{"formula": "Ga1 Ir1 Mg1 Sr1", "sg": "R3m, No. 160", "xc": "GGA-PBEsol", "volume per atom [Å3/atom]": 23.1}
{"formula": "CuAu-ordered copper indium sulfide", "xc": "GGA-PBEsol", "enthalpy of formation [eV per atom]": -0.52, "experiment": "CuInS2 (I-42d): formation enthalpy = -222 kJ/mol (give or take 0.034, from 902 to 1,110 K, by Knudsen-cell mass spectrometry)"}
{"formula": "Nb5Hf", "sg": "C2/m", "case": "-1.5% uniaxial strain along [100]", "xc": "HSE12s+SOC", "D(E) averaged from about 0.2 eV below to about 0.2 eV above E_F [states/eV per atom]": 1.143, "energy difference ΔE with respect to the unstrained lattice [meV atom⁻¹]": 1.414, "σ_uniaxial (tensile > 0) [GPa]": -1.982}
{"formula": "In3 Mg1", "sg": "I4/mmm, No. 139", "case": "at the lattice parameters of TiIn3", "xc": "HISS", "softest optical mode frequency at q = 0 (negative if unstable) [1/cm]": 72.93}
{"formula": "WRu3Si4", "sg": "R3", "case": "on the lattice of WRu3Ge4", "xc": "r2SCAN meta-GGA", "average nearest-neighbour interatomic distance [Å]": 2.416, "mean Si-site bond distance (CN = 13) [Å]": 2.817}
{"formula": "carbon dioxide", "sg": "Pna21, No. 33", "xc": "HSE06+BSE", "lowest direct exciton binding energy [eV]": 1.689, "photon energy of the first optically allowed exciton resonance [eV]": 8.737, "n_BSE(589 nm)": 1.810, "experiment": "CO2 (cubic): refractive index = 1.4 (at 589 nm, solid CO2)"}
{"formula": "CdMg3ZnS2Te3", "sg": "Cm", "case": "-1.6% biaxial strain in the (001) plane", "xc": "HISS", "computed band gap [eV]": 2.47}
{"formula": "Ta4CoSi", "sg": "I422", "case": "+1.6% uniaxial strain along [110], other dimensions held", "xc": "r2SCAN+rVV10", "D(E) averaged from about 0.2 eV below to about 0.2 eV above E_F [states/eV per atom]": 0.867, "energy difference ΔE with respect to the unstrained lattice [meV atom⁻¹]": 4.984, "σ_uniaxial (tensile > 0) [GPa]": 6.197}
{"formula": "C1 Ga1 Sc2 Y1", "sg": "P4/mmm, No. 123", "xc": "r2SCAN meta-GGA", "volume per atom [Å3/atom]": 19.5}
{"formula": "Ba1 Co2 F6", "sg": "P-31m, No. 162", "case": "uniaxially strained by +2.4% along [11-20]", "xc": "MS-B86bl", "maximum local spin moment [μB]": 2.760}
{"formula": "Co1 Ir1 W2", "sg": "P4/mmm, No. 123", "xc": "HSEsol", "D(E) averaged from about 0.2 eV below to about 0.2 eV above E_F [states/eV per atom]": 0.327, "Fermi velocity averaged over the Fermi surface [10⁵ m/s]": 9.003, "Hill-averaged shear modulus G_H [GPa]": 195.6, "E_VRH [GPa]": 496.6, "second-order elastic constant C11 [GPa]": 755.5, "second-order elastic constant C12 [GPa]": 107.9}
{"formula": "Pt1 Rh1 V1 W1", "sg": "Pmmm, No. 47", "xc": "GGA-PBEsol", "D(E) averaged from about 0.2 eV below to about 0.2 eV above E_F [states/eV per atom]": 0.542, "Fermi velocity averaged over the Fermi surface [10⁵ m/s]": 5.853, "Hill-averaged shear modulus G_H [GPa]": 165.3, "E_VRH [GPa]": 418.6, "ν_VRH": 0.266, "longitudinal sound speed in the polycrystalline material [km/s]": 5.745}
{"formula": "Sr3Zn", "sg": "P4/mmm", "xc": "N12-SX", "computed band gap [eV]": 0.00}
{"formula": "Ge1 O8 Zr3", "sg": "C2/m, No. 12", "xc": "TASK", "effective mass of electrons [mₑ]": 0.68}
{"formula": "O2 Sc1 Y1", "sg": "R-3m, No. 166", "xc": "AM05", "computed band gap [eV]": 0.00}
{"formula": "lithium aluminum selenide", "sg": "P-3m1, No. 164", "xc": "SCAN+rVV10", "volume per atom [Å3/atom]": 18.4}
{"formula": "Mo1 Ni1 Pt1 W1", "sg": "Pmmm, No. 47", "xc": "GGA-PBEsol", "enthalpy of formation [eV per atom]": -0.13}
{"formula": "Ga1 Ni1 Rh1 Sc1", "sg": "F-43m, No. 216", "xc": "mBEEF", "D(E) averaged from about 0.2 eV below to about 0.2 eV above E_F [states/eV per atom]": 0.733, "Fermi velocity averaged over the Fermi surface [10⁵ m/s]": 3.877}
{"formula": "ordered GeSe0.75Te0.25", "sg": "Cmmm, No. 65", "xc": "GGA-PBEsol", "volume per atom [Å3/atom]": 22.5}
{"formula": "Hf3 Mo1 N4", "sg": "I4/mmm, No. 139", "xc": "HSE06 hybrid DFT", "enthalpy of formation [eV per atom]": -1.37}
{"formula": "Al1 Cd1 In1 Se1 Te3", "sg": "P1, No. 1", "xc": "GGA-PBEsol", "volume per atom [Å3/atom]": 31.3}
{"formula": "ScNi4In", "sg": "Cmmm", "xc": "MACE-MPA-0 (machine-learned potential)", "volume per atom [Å3/atom]": 14.6}
{"formula": "MoSi2-type Au2Al", "sg": "I4/mmm", "case": "+0.5% biaxial strain in the (001) plane", "xc": "GGA-PBEsol", "volume per atom [Å3/atom]": 16.2}
{"formula": "Ge1 Mg1 S2", "sg": "R-3m, No. 166", "xc": "r2SCAN-L", "volume per atom [Å3/atom]": 18.9}